DFT results

L12 Ni3Mn in Pm-3m, cubic, +2% [001] uniaxial strain by HISS => theoretical bandgap energy 0.00 eV [observed: unstrained Ni3Mn (ordered fcc, Pm-3m): band gap 0 eV (metallic, no gap)]
SnPb7Te8 in P4/mmm, tetragonal by DFT (LDA) => theoretical bandgap energy 0.36 eV
Zn3La3Si2Ge in R32, rhombohedral by HSEsol => theoretical bandgap energy 0.00 eV
TiSiC2 in R3m, +1% uniaxial strain along [0001] by WC => theoretical bandgap energy 1.20 eV
Mo4AuC2As in P-6m2, on the lattice of Ta4AuC2As by DFT (r2SCAN) => theoretical bandgap energy 0.00 eV
AuAgTe2 in P3m1, trigonal by revTPSS => theoretical bandgap energy 0.00 eV
Lu3Ni2O6 in I4/mmm, on the lattice of La3Ni2O6 by vdW-DF-cx => theoretical bandgap energy 0.00 eV
ceria (CeO2) in Fm-3m, +2.4% uniaxial strain along [110], other dimensions held by DFT (r2SCAN) => theoretical bandgap energy 2.06 eV [observed: unstrained CeO2 (Fm-3m): band gap 3.2 eV (bulk)]
MoTeSe in Cm, monoclinic by evGW0@r²SCAN => theoretical bandgap energy 1.23 eV
SnNi in P6_3/mmc, hexagonal, -0.75% [0001] uniaxial strain by DFT (LDA) => theoretical bandgap energy 0.00 eV
Si6CSn5 in C2 by DFT (PBEsol) => theoretical bandgap energy 0.00 eV
AlPt5Ge in P4/mmm, tetragonal by DFT (LDA) => theoretical bandgap energy 0.00 eV
SnCuLu in P6_3/mmc, hexagonal by vdW-DF-cx => theoretical bandgap energy 0.00 eV
CuGaOS in R-3m, rhombohedral by hybrid DFT (HSE06) => theoretical bandgap energy 0.00 eV
low-temperature orthorhombic sodium cyanide in Pmmn, orthorhombic by vdW-DF-cx => theoretical bandgap energy 4.99 eV
Ga2In2BAs5 in I-4m2, tetragonal, +4.5% [110] uniaxial strain by hybrid DFT (HSE06) => theoretical bandgap energy 0.35 eV
Ba3HfSnPbO9 in P3m1, on the lattice of Ba3HfTiSnO9 by DFT (r2SCAN) => theoretical bandgap energy 2.90 eV
Cu2TlKCl4 in I222, orthorhombic by DD-RSH-CAM => theoretical bandgap energy 5.81 eV
AuBa2N in R3m, rhombohedral by TPSSh => theoretical bandgap energy 1.29 eV
RhAsTe in P2_13, cubic, at the lattice parameters of RhAsSe by MS-B86bl => theoretical bandgap energy 0.39 eV
CaBa2SeO6 in Fm-3m, cubic by DFT (r2SCAN) => theoretical bandgap energy 3.07 eV
B4P2AsSb in P3m1, trigonal by hybrid DFT (HSE06) => theoretical bandgap energy 0.88 eV
MoWS4 in R3m, rhombohedral by vdW-DF-C09 => theoretical bandgap energy 0.79 eV [observed: Mo0.5W0.5S2 (R3m): band gap 2.2 eV (nanostructure, 1 layer, 295 K, scanning tunnelling spectroscopy)]
CdHg3S2Te2 in R3m by vdW-DF2 => theoretical bandgap energy 0.00 eV
Al3Li in Cmmm, orthorhombic by DFT (r2SCAN) => theoretical bandgap energy 0.00 eV
SnHgS in Pmn2_1, orthorhombic by DFT (PBEsol) => theoretical bandgap energy 0.24 eV
In2Ag2SeS3 in C2, monoclinic, (001) in-plane biaxial strain of +1.5%, no out-of-plane cell relaxation by DFT (r2SCAN) => theoretical bandgap energy 0.68 eV
MoTaGe2Si2 in Amm2, orthorhombic by AM05 => theoretical bandgap energy 0.00 eV
In2Au4SbBi in Fmmm, orthorhombic by MVS => theoretical bandgap energy 0.00 eV
Al2GaInP2Sb2 in P2, monoclinic, under biaxial strain of -1.2% in the (001) plane by M06 => theoretical bandgap energy 1.47 eV
AuSr2P in R3m, rhombohedral, at the lattice parameters of Ba2AuP by DFT (LDA) => theoretical bandgap energy 0.70 eV
HgAg2SiS3Se in Cm, monoclinic by r²SCAN+D3(BJ)-ATM => theoretical bandgap energy 0.74 eV